Computed values

| Crystal | Space group | System | Method | Remark | V/N [Å³/atom] | expt. |
|---|---|---|---|---|---|---|
| tetragonal Pb4 Sr1 Y1 | I-4m2, #119 | - | DFT-r2SCAN | - | 33.4 | - |
| tetragonal Hg1 Mg1 Se4 Zn2 | I-42m, #121 | - | DFT (LDA) | - | 23.9 | - |
| NaNO2 | Imm2 | at 2.5 GPa | DFT-PBEsol | - | 12.2 | NaNO2 (Imm2) at ambient pressure: volume 13.00 Å³/atom (30 K, diffraction) |
| rhombohedral Bi1 Lu2 O6 Sb1 | R3, #146 | (0001)-plane biaxial strain: -1% | PET-MAD-S 1.6 (machine-learned potential) | - | 15.8 | - |
| tetragonal ordered InTe₀.₅Se₀.₅ | P4mm, #99 | - | DFT (LDA) | - | 26.4 | - |
| hexagonal Ca1 Ge1 Rh3 Si1 | P-6m2, #187 | - | AM05 | - | 16.4 | - |
| MgS | Pmmn | - | PET-OMAD-S (machine-learned potential) | - | 24.3 | MgS (Fm-3m): volume 17.61 Å³/atom (diffraction) |
| Zr2S2SeTe | Cm | - | r2SCAN+D3(BJ) | - | 25.4 | - |
| trigonal In1 Sb1 Sn1 | P3m1, #156 | +0.75% [0001] uniaxial strain | SevenNet-0 (machine-learned potential) | - | 30.5 | - |
| Al3GaSi2O10 | Pnn2 | - | r2SCAN+rVV10 | - | 10.8 | - |
| tetragonal Mg1 Ni1 O2 | I4₁/amd, #141 | - | rigid-ion Morse (force field) | not the ground state | 9.4 | - |
| tetragonal Ag1 Al2 Li1 S4 | I-4, #82 | - | DFT-HSE06 | - | 20.6 | - |
| MgPd2In | Fm-3m | - | PET-OMat-S (machine-learned potential) | - | 17.1 | - |
| rhombohedral Cu1 Ga1 O6 Si2 | R32, #155 | - | DFT-r2SCAN | - | 8.4 | - |
| trigonal Hf2 Se6 Sn1 | P-3m1, #164 | - | rVV10 | - | 26.3 | - |
| HgMg5S3Se3 | P3m1 | - | DFT-r2SCAN | - | 25.0 | - |